Simulation summary

formula; space group; case; method; remark; result; expt.
monoclinic MoNbTa₂C₄; C2/m; under biaxial strain of -1.5% in the (100) plane; MACE-MPA-0 (machine-learned potential); -; volume per atom 11.0 Å³ per atom; -
cubic Pb₂SSe; Fd3̄m; -; DFT (PBEsol); -; E_form -0.55 eV atom⁻¹; -
rhombohedral NbKO₃; -; uniaxial strain ∥ [112̄0]: -0.8%; DFT (PBE); -; volume per atom 13.4 Å³ per atom; unstrained NbKO3 (P4mm): volume 12.98 Å³/atom (diffraction)
hexagonal MoWS₂Se₂; P6̄m2; -; MACE-MPA-0+D3(BJ) (machine-learned potential); without LO-TO splitting; highest optical phonon frequency at Γ 467 cm^-1; -
cubic Co₃Mn; Pm3̄m; -; r2SCAN+rVV10; -; volume per atom 11.6 Å³ per atom; -
rhombohedral Al₂Cu₃Pt₃; R3̄m; -; PET-OMat-S (machine-learned potential); -; E_form -0.42 eV atom⁻¹; -
tetragonal Zr₂PbBaO₆; P4/mmm; -; DFT-LDA; -; E_form -3.31 eV atom⁻¹; -
orthorhombic Ga₂In₂PSb₃; Amm2; -; r2SCAN+D3(BJ); -; volume per atom 29.1 Å³ per atom; -